* SnGe3O8 (C2/m): rigid-ion Morse (force field) cell volume per atom 10.0 Å³/atom
* CsAgMgSe$_2$ (P$\bar{4}$m2, no. 115): PBEsol cell volume per atom 30.3 Å³/atom
* ordered Hf$_{0.5}$Ti$_{0.5}$TaSi$_4$ (Pm, no. 6): PBE cell volume per atom 15.2 Å³/atom
* chalcopyrite ZnSiAs2 (I-42d): SevenNet-l3i5 (machine-learned potential) cell volume per atom 22.3 Å³/atom
* EuNiAl$_4$ (P2$_1$/m, no. 11): PBE+U cell volume per atom 18.2 Å³/atom
* PbSnAs$_2$ (R3m, no. 160): PBE+D3(BJ) cell volume per atom 33.7 Å³/atom
* A15 Ti3Ir (Pm-3n): PET-MAD-S 1.6 (machine-learned potential) cell volume per atom 15.7 Å³/atom [lab value: volume = 15.64 Å³/atom (diffraction)]
* L12 MnPt$_3$, at p = 12 GPa: PET-OMat-S (machine-learned potential) cell volume per atom 14.3 Å³/atom [lab value: MnPt3 (Pm-3m) at ambient pressure: volume = 14.80 Å³/atom (diffraction)]
* ordered Mg$_{0.75}$Zn$_{0.25}$F$_2$ (Cmmm, no. 65): PBEsol cell volume per atom 11.1 Å³/atom
* TaMoN (P4/nmm, no. 129): PET-MAD-S 1.6 (machine-learned potential) cell volume per atom 12.4 Å³/atom [lab value: volume = 12.34 Å³/atom (diffraction)]
* W2Ta2SeTe7 (Pm): rev-vdW-DF2 cell volume per atom 25.5 Å³/atom
* ordered GaAs$_{0.75}$P$_{0.25}$ (Cm, no. 8): r2SCAN+D3(BJ) cell volume per atom 22.0 Å³/atom
* ordered In$_{0.25}$Ga$_{0.25}$Al$_{0.5}$As$_{0.5}$Sb$_{0.5}$ (Pm, no. 6): SevenNet-l3i5 (machine-learned potential) cell volume per atom 28.3 Å³/atom
* MnHg$_2$S$_3$ (I$\bar{4}$m2, no. 119): MACE-MPA-0 (machine-learned potential) cell volume per atom 25.1 Å³/atom
* Ge$_{11}$C (P3m1, no. 156): PBE cell volume per atom 21.9 Å³/atom
* ordered In$_{0.25}$Al$_{0.75}$P$_{0.25}$As$_{0.75}$ (Pm, no. 6), under uniaxial strain of -2.4% in the [001] direction: PBEsol cell volume per atom 23.2 Å³/atom
* wurtzite BP (P63mc): PBEsol cell volume per atom 11.6 Å³/atom [lab value: BP (F-43m): volume = 11.77 Å³/atom (diffraction)]
* W$_2$NiCuAl$_4$ (P4/mmm, no. 123), +0.8% biaxial strain parallel to (001): PET-OMat-S (machine-learned potential) cell volume per atom 14.4 Å³/atom
* WHfSTe$_3$ (P3m1, no. 156): rev-vdW-DF2 cell volume per atom 25.6 Å³/atom
* ordered Rb$_{0.5}$K$_{0.5}$CaF$_3$ (Fm$\bar{3}$m, no. 225): MACE-MPA-0+D3(BJ) (machine-learned potential) cell volume per atom 18.0 Å³/atom
* Bi$_2$RuFeO$_6$ (R3, no. 146), -3.6% biaxial strain parallel to (0001): MACE-MPA-0 (machine-learned potential) cell volume per atom 12.7 Å³/atom
* layered α-lithium aluminate, under uniaxial strain of +1% in the [0001] direction: PBE+D3(BJ) cell volume per atom 8.1 Å³/atom [lab value: unstrained LiAlO2 (P41212): volume = 10.52 Å³/atom (diffraction)]
* titanium dioxide (TiO$_2$) (P6$_2$22, no. 180), -4.5% biaxial strain parallel to (11$\bar{2}$0): PBEsol cell volume per atom 19.0 Å³/atom [lab value: unstrained TiO2 (P42/mnm): volume = 10.41 Å³/atom (diffraction)]
* ordered Mo$_{0.5}$W$_{0.5}$Ru$_2$Co (P$\bar{6}$m2, no. 187), -1% biaxial strain parallel to (0001): PBE cell volume per atom 13.6 Å³/atom